First-principles data

Experimentally, TiC (Fm-3m) has a volume of 10.13 Å³/atom (diffraction). We ran WC on rocksalt titanium(IV) carbide (space group Fm-3m) and found that its volume per atom is 9.9 A^3/atom.
When MgCdS2 (space group P-4m2) ((001)-plane biaxial strain: +1%) is calculated with DFT (PBEsol), the volume per atom is 23.7 A^3/atom.